Computed values

Compound & Space group & System & Theory & Remark & Result & expt. \\
\hline
SnPt4S4Se6 & P3m1 & - & rev-vdW-DF2 & - & average volume per atom 21 Å3/atom & - \\
1T-PtSe2 & P-3m1 & +5.4% shear strain between [1-100] and [11-20] & vdW-DF2 & - & electronic density of states near the Fermi level (within about 0.2 eV) 0.098 states/eV per atom; strain energy per atom 8.480 meV per atom; τ_shear 2.124 GPa & - \\
UAsS & #139 & - & r2SCAN & - & electronic density of states near the Fermi level (within about 0.2 eV) 0.937 states/eV per atom; degree of spin polarisation around EF 77.09 %; largest local magnetic moment (spin contribution) 2.341 Bohr magnetons & UAsS (P4/nmm): ordered moment = 1.24 μB (for U, 4 K, neutron powder diffraction) \\
2H-WTe2 & - & +1.5% uniaxial strain along [11-20], other dimensions held & MN12-SX & - & R at 589 nm 40.98 %; n at 589 nm 4.393; imaginary part of the refractive index at 589 nm 0.829; n at 193 nm 1.448; imaginary part of the refractive index at 193 nm 2.394 & - \\
CoIn8 & P-62m & - & r2SCAN & - & average volume per atom 23 Å3/atom & - \\
Ti2WMoCo8 & #156 & - & EAM (force field) & - & average volume per atom 13 Å3/atom & - \\
MoW5Ir4Ni2 & Cm & +2.4% biaxial strain in the (001) plane & r2SCAN & - & calculated bandgap energy 0.0 eV & - \\
CaSb4 & #14 & - & PBEsol & - & incompressibility 27 GPa & - \\
C26H8Br2F14N2O4 & #2 & at 0.5 GPa & r2SCAN+D3(BJ) & - & average volume per atom 11 Å3/atom & C26H8Br2F14N2O4 (P-1) at ambient pressure: volume = 11.57 Å³/atom (100 K, diffraction) \\
TlCrF6 & #148 & +1.5% biaxial strain in the (0001) plane & SevenNet-0 (machine-learned potential) & - & strain energy per atom 0.389 meV per atom; mean in-plane stress σ∥ (positive = tensile) 0.266 GPa & - \\
Ni3Co & #194 & +2.4% biaxial strain in the (0001) plane & PET-OMat-S (machine-learned potential) & - & strain energy per atom 14.19 meV per atom; mean in-plane stress σ∥ (positive = tensile) 8.259 GPa & - \\
CO2 & Pbcn & at 1.5 GPa & HSE06+D3 & - & me* 0.71 m_e & - \\
C4Cl3CoO4Ge & R3 & - & rVV10 & - & single-crystal elastic constant C33 27.78 GPa; single-crystal elastic constant C44 5.00 GPa; Voigt-Reuss-Hill Poisson ratio ν_VRH 0.326 & - \\
ZnAsP & R3m & - & r2SCAN & - & electronic density of states near the Fermi level (within about 0.2 eV) 0.307 states/eV per atom; average electron speed at the Fermi level 9.873 10⁵ m/s & - \\
RuCoNiCu2Al5 & Amm2 & - & PBEsol & - & electronic density of states near the Fermi level (within about 0.2 eV) 0.324 states/eV per atom; largest local magnetic moment (spin contribution) 0.129 Bohr magnetons; degree of spin polarisation around EF 1.70 % & - \\
NiPd2Sn4 & #8 & -4.5% biaxial strain in the (010) plane & BEEF-vdW & - & calculated bandgap energy 0.0 eV & - \\
Fr3RbBrCl3 & #38 & - & mBEEF & doubtful & hole conductivity effective mass (directional harmonic mean) 2.108 m_e & - \\
NiAl2 & #225 & on the lattice of PdAl2 & HSEsol & - & calculated bandgap energy 0.0 eV & - \\
Ag7Zr6F31 & #148 & -0.5% uniaxial strain along [11-20] & r2SCAN+rVV10+SOC & - & me* 0.72 m_e & - \\
Mo2IrAg2Pt3 & Pmm2 & -1% uniaxial strain along [001] & LDA & - & electronic density of states near the Fermi level (within about 0.2 eV) 0.947 states/eV per atom & - \\
TaFeSb & #186 & - & SevenNet-0 (machine-learned potential) & - & average volume per atom 17 Å3/atom & - \\
Ag2SiSeTe2 & #36 & +0.8% biaxial strain in the (100) plane & HSE06 & - & calculated direct band gap 1.383 eV & - \\
Mg3Pb4S7 & R-3m & +1.5% shear strain between [1-100] and [0001] & r2SCAN & - & strain energy per atom 0.755 meV per atom; τ_shear 0.707 GPa & - \\
HfZr2CoNi2Al3 & Amm2 & -2% biaxial strain in the (001) plane & r2SCAN+SOC & - & electronic density of states near the Fermi level (within about 0.2 eV) 0.588 states/eV per atom; strain energy per atom 9.155 meV per atom; mean in-plane stress σ∥ (positive = tensile) -4.843 GPa & - \\